PbFCl [F-43m, #216] by PET-OMAD-S (machine-learned potential) => volume per atom 23 Å³ per atom; vs experiment: PbFCl (P4/nmm): volume = 20.40 Å³/atom (diffraction)
CuPt-ordered InAlP2 [R3m] by PET-MAD-S 1.6 (machine-learned potential) => volume per atom 23 Å³ per atom